DFT results

r²SCAN+rVV10 predicts that zincblende InP has a formation energy of -0.35 eV/atom. Experimentally, it has a formation enthalpy of -75 kJ/mol, or -0.39 eV/atom (298 K, thermochemical tables).
r2SCAN gives TiC (Pm-3m) a formation energy of 0.29 eV/atom. In experiments on TiC (NaCl type, Fm-3m), the formation enthalpy is -185 kJ/mol (298 K).
r²SCANh predicts that trirutile Cr2WO6 has a formation energy of -2.42 eV/atom.
r²SCAN+rVV10 predicts that RbNa2ScCl6 (C2) has a formation energy of -2.33 eV/atom.
r²SCAN+rVV10 gives In4(P2S6)3 (P2_1/c, no. 14) a formation energy of -0.49 eV/atom.
r2SCAN gives SrPd4P2 (P4_2/mnm, no. 136) a formation energy of -0.76 eV/atom.
r2SCAN gives Y3As2Te (I4/mmm, no. 139) a formation energy of -1.74 eV/atom.
r2SCAN predicts that Pb2MgTeO6 (Fm-3m) has a formation energy of -1.61 eV/atom.
r2SCAN predicts that body-centered cubic Nb has a formation energy of 0.00 eV/atom.
r2SCAN predicts that LuAl3C3 (Pbca, no. 61) has a formation energy of -0.47 eV/atom.
r2SCAN gives Ca3Ge9B36C (R3m, no. 160) a formation energy of -0.23 eV/atom.
r2SCAN predicts that Cu2HgGeSeS3 (Cm) has a formation energy of -0.35 eV/atom.
r²SCAN+rVV10 predicts that SrCaLaBiO6 (P2_1, no. 4) has a formation energy of -2.71 eV/atom.
r2SCAN gives KMgBO3 (P2_13, no. 198) a formation energy of -2.63 eV/atom.
r²SCAN+rVV10 gives baddeleyite-type NbON (P21/c) a formation energy of -2.06 eV/atom.
HSE06 predicts that YS2 (P21/c) has a formation energy of -1.92 eV/atom.
r²SCAN+rVV10 gives Sc2InS (R-3m, no. 166) a formation energy of -1.34 eV/atom.
r2SCAN predicts that DyCu2Al (P6_3/mmc, no. 194) has a formation energy of -0.41 eV/atom.
r²SCAN+rVV10 gives Zn3Al2Se6 (C2) a formation energy of -0.91 eV/atom.
r2SCAN predicts that HfZr2C3 (P-3m1) has a formation energy of -1.03 eV/atom.
r²SCAN+rVV10 gives As2P3Se9 (P2_1/c, no. 14) a formation energy of -0.10 eV/atom.
HSE06 gives MgSb4O9 (P2/c, no. 13) a formation energy of -1.49 eV/atom.
HSE06 gives GeW2O8 (P2/c, no. 13) a formation energy of -1.87 eV/atom.
r²SCAN+rVV10 gives Na5Nd4Ge4O16F (I-4, no. 82) a formation energy of -2.67 eV/atom.